Simulation summary

At the DFT-PBEsol level, MgZrNi2 (space group Fm-3m) shows an atomic volume of 15 Å³ per atom. At the DFT-PBEsol level, TaCo3 (space group R-3m) shows an atomic volume of 12 Å³ per atom. Experimentally, it has a volume of 12.21 Å³/atom (diffraction). According to DFT-PBEsol, Nb5Ge3 (space group I4/mcm) ((100) biaxial strain, ε = +1%) has an atomic volume of 17 Å³ per atom. At the DFT (r2SCAN) level, La3NiGa5 (space group P-62m) shows an atomic volume of 22 Å³ per atom. At the GAM level, CaHF (space group P4/nmm) shows an atomic volume of 14 Å³ per atom. At the rVV10 level, C6H15Cl3CuN2O (space group Pna21) shows an atomic volume of 10 Å³ per atom. Experiment gives it a volume of 9.76 Å³/atom (93 K, diffraction). According to rVV10, AsSbSeTe2 (space group R3m) has an atomic volume of 30 Å³ per atom. At the PET-OMat-S (machine-learned potential) level, Mg2Fe3Ge (space group R-3m) shows an atomic volume of 15 Å³ per atom. According to HSE12, TiAu4 (space group I4/m) (under uniaxial strain of -1.5% in the [110] direction) has an atomic volume of 17 Å³ per atom. According to r²SCAN+D3(BJ), C4H6N4O3Se2 (space group P-1) (under 1 GPa) has an atomic volume of 10 Å³ per atom. At the rev-vdW-DF2 level, monteponite (CdO) ((001) biaxial strain, ε = +1%) shows an atomic volume of 13 Å³ per atom. When unstrained CdO (Fm-3m) is measured, the volume is 12.95 Å³/atom (diffraction). At the DFT-PBEsol level, Cu3Cd2AsO6 (space group C2/m) shows an atomic volume of 13 Å³ per atom. At the GFN1-xTB (tight binding) level, ordered Hf0.25Ti0.75Se2 (space group C2/m) ((001) biaxial strain, ε = -0.75%) (remark: doubtful: it relaxed to a cell whose proportions differ from the given one's by over 8%) shows an atomic volume of 20 Å³ per atom. According to DFT (LDA), Cs2SiF6 (space group Fm-3m) has an atomic volume of 17 Å³ per atom. As measured, it has a volume of 19.52 Å³/atom (diffraction). According to DFT (r2SCAN), Pt2CuAl (space group P2/m) (-1% uniaxial strain along [001]) has an atomic volume of 14 Å³ per atom. According to PET-OMat-S (machine-learned potential), Sc2NbSb (space group P4/mmm) has an atomic volume of 21 Å³ per atom. At the DFT (r2SCAN) level, Zn2Pb2SSe3 (space group P3m1) shows an atomic volume of 29 Å³ per atom. According to PET-MAD-S 1.6 (machine-learned potential), MoRh (space group Cmmm) has an atomic volume of 15 Å³ per atom. According to DFT (r2SCAN), VCo2Si3 (space group R3m) (under uniaxial strain of +0.5% in the [0001] direction) has an atomic volume of 13 Å³ per atom. According to r²SCAN+rVV10, CO2 (space group Fm-3m) (under 4 GPa) has an atomic volume of 7 Å³ per atom. As measured, CO2 (Pa-3) at ambient pressure has a volume of 14.82 Å³/atom (150 K, diffraction). According to PET-OMat-S (machine-learned potential), Ba5Ga5Sn (space group P-6m2) ((0001) biaxial strain, ε = +2.4%) has an atomic volume of 33 Å³ per atom. According to DFT (r2SCAN), LaAg2InO2Se2 (space group P4mm) has an atomic volume of 19 Å³ per atom. According to DFT (r2SCAN), Co3GaAl2 (space group P4/mmm) has an atomic volume of 11 Å³ per atom. At the PET-MAD-S 1.6 (machine-learned potential) level, YAlC (space group Cmcm) shows an atomic volume of 16 Å³ per atom. According to DFT (LDA), C4H5BrN2O (space group P-1) (under 2 GPa) has an atomic volume of 9 Å³ per atom. In the lab, C4H5BrN2O (P-1) at ambient pressure shows a volume of 11.53 Å³/atom (293 K, diffraction). At the DFT (LDA) level, MnSi (space group Pm-3m) shows an atomic volume of 10 Å³ per atom. Experiment gives MnSi (P213) a volume of 11.82 Å³/atom (diffraction). According to PET-OMat-S (machine-learned potential), NaZn4As3 (space group R-3m) (+0.8% uniaxial strain along [11-20]) has an atomic volume of 21 Å³ per atom. In the lab, unstrained NaZn4As3 (R-3m) shows a volume of 20.61 Å³/atom (200 K, diffraction). According to HSE06+D3, In5GaSe6 (space group Cm) has an atomic volume of 29 Å³ per atom. According to DFT (r2SCAN), MgPb3Sn2Se6 (space group P3m1) has an atomic volume of 27 Å³ per atom. At the MACE-MPA-0 (machine-learned potential) level, RbFeO6I (space group P312) (at 20 GPa) (remark: doubtful: it relaxed to a cell whose proportions differ from the given one's by over 8%) shows an atomic volume of 13 Å³ per atom. According to DFT (r2SCAN), LiTlTiF6 (space group P312) ((0001) biaxial strain, ε = +1.5%) has an atomic volume of 16 Å³ per atom. According to DFT-PBEsol, PtAu2Cu4 (space group Cmmm) has an atomic volume of 14 Å³ per atom.